DFT results

According to HSEsol, Si has a calculated smallest direct gap of 3.305 eV. In experiments on it, the smallest direct gap is 3.4 eV (diamond, approximate).

At the WC level, trigonal SnSi2Ge3 (11-20) [P3m1] (H-capped slab of thickness 6.1 Å) shows a calculated band gap of 1.5 eV.

At the r²SCAN+rVV10 level, a two-dimensional crystal of orthorhombic As [Cmce] (N = 2 layers) shows an electron affinity of 4.1 eV.

At the r2SCAN level, RuNiGeSi [Pm] shows a formation energy of -0.4 eV per atom.

At the EAM (force field) level, monoclinic Ni2Cu3Au3 [P2/m] shows a bulk modulus of 115 GPa.

At the PBEsol level, trigonal CdZnO2 (11-20) [P3m1] (10.1 Å thick film) shows a calculated band gap of 0.7 eV.

At the PBE+D3(BJ) level, a two-dimensional crystal of trigonal ZrSeTe [P3m1] (1 ML) shows a cleavage energy of 0.5 J/m².

At the PBEsol level, V_Cu^0 in chalcopyrite CuGaS2 (32-atom simulation cell) (remark: doubtful) shows a calculated widest gap near the Fermi level of 0.985 eV. Measurements on undoped CuGaS2 (chalcopyrite, I-42d) find a band gap of 2.4 eV.

According to PBE, a neutral Ge vacancy (site 1 of 5) in Ge5Si9 [P1] (28-atom cell) (remark: doubtful) has a net spin moment of the cell of 0.445 μB and a largest spin moment on one atom of 0.068 μB.

According to PBE, a (100) film of MnVO4 (about 10 Å thick ({110} on the underlying tetragonal axes), with S for the outermost O) has a density of states within about 0.2 eV of the Fermi level of 0.270 states/eV per atom, a spin polarisation near the Fermi level of 64.16 % and a largest spin moment on one atom of 3.577 μB.

At the PBE level, monoclinic SnGeSi6O16 [C2/m] shows a volume of 9 Å³ per atom.

According to r2SCAN, delta-CsPbI3 (010) [Pnma] (9.5 Å thick film) (remark: doubtful: it includes the strain energy of another functional's geometry) has a surface energy of 0.2 J/m².

According to LDA, trigonal Se [P3_121] (ε_biaxial = -2.25%, strain plane (0001)) has a calculated widest gap near the Fermi level of 0.337 eV and a calculated gap between filled and empty levels of 0.337 eV. Experimentally, unstrained Se (P3121) has a band gap of 1.86 eV.

At the MACE-MPA-0 (machine-learned potential) level, Cu_Sn in α-SnO [P4/nmm] (-0.75% biaxial strain in the (001) plane, 1/16 doping) (remark: doubtful: it includes the strain energy of another functional's geometry) shows a substitution energy of 1.5 eV.

At the vdW-DF level, a two-dimensional crystal of orthorhombic WMoTe4 [Pmma] (1 ML) shows a mean electron effective mass of 0.45 electron masses.

At the PBEsol level, a two-dimensional crystal of NbSnS4 shows a mean distance to the nearest neighbour of 2.486 Å, a height between the outermost atoms of 2.893 Å, a mean distance from Sn to its 6 nearest neighbours of 2.589 Å and a mean distance from Nb to its 6 nearest neighbours of 2.472 Å.

According to MACE-MPA-0 (machine-learned potential), the (10-11) surface of PtCu4 [R-3m] (4.5 Å film) has a surface energy of 1.6 J/m².

According to LDA, orthorhombic PtPdSi2 (100) [Pmn2_1] (3.5 Å thick film) has a mean distance to the nearest neighbour of 2.396 Å, a distance between the film's outermost nuclei of 2.533 Å and a shortest distance between two atoms of 2.396 Å.

According to r2SCAN, a (11-20)-cut slab of YAlO3 (around 8 Å in thickness, indices relative to the ordered structure's axes, outermost O exchanged for Se) has a calculated band gap of 3.0 eV.

At the HSE06@PBE level, AlAs (110) (8.1 Å thick film) shows a calculated smallest direct gap of 2.337 eV. Measurements on bulk AlAs (F-43m) find a smallest direct gap of 3.02 eV (298 K, at zone centre).

According to PBE, a neutral Mo vacancy in Ti3MoAl2N2 [P3m1] (32-atom cell, from the pure elements) has a formation energy of 1.2 eV.

According to PBE, rhombohedral ScTaC2 [R-3m] has a density of states within about 0.2 eV of the Fermi level of 0.146 states/eV per atom.

According to HSEsol, V_Rb^0 in cubic CsRbSnI6 [F-43m] (36-atom simulation cell) has a net spin moment of the cell of 1.003 μB and a largest spin moment on one atom of 0.031 μB.

According to PBEsol, monoclinic IrCoSi2 (100) [P2_1] (9.2 Å thick film) has a work function of 4.9 eV.

At the LDA level, MgGeO3 ilmenite shows a volume of 10 Å³ per atom. In the lab, it shows a volume of 9.67 Å³/atom (diffraction).

At the HSE06@PBE level, K2NiF4-type Ba2SnO4 (001) (19.8 Å thick film) shows an ionization potential of 5.0 eV.

According to TPSS, rock-salt InN (remark: doubtful: the average over energy may be far from the value at the Fermi level itself, and can even change the other way) has a density of states within about 0.4 eV of the Fermi level of 0.196 states/eV per atom.

At the PBE+D3(BJ) level, P_S in trigonal GeSSe [P3m1] (sublattice concentration 1/9) shows a substitution energy of 1.5 eV.

At the HSEsol level, MgO (001) (4.2 Å thick film) shows an ionization potential of 6.4 eV. As measured, MgO (Fm-3m) has an ionisation energy of 6.7 eV (MIES).

According to PBE+D3(BJ), a two-dimensional crystal of monoclinic CdGeI4 [Pm] (N = 3 layers) has a mean distance to the nearest neighbour of 3.000 Å, a height between the outermost atoms of 17.30 Å and a mean spacing of the layers of 6.890 Å.

At the PBE level, tetragonal TiCoNiSi6 (100) [I4mm] (3.7 Å thick film) shows a calculated band gap of 0.0 eV.

At the PET-OMat-S (machine-learned potential) level, V_Ti^0 (site 2 of 2) in orthorhombic ZrTi3Si8 [Amm2] (36-site supercell, all Δμ = 0 relative to the elemental phases) shows a formation energy of 3.0 eV.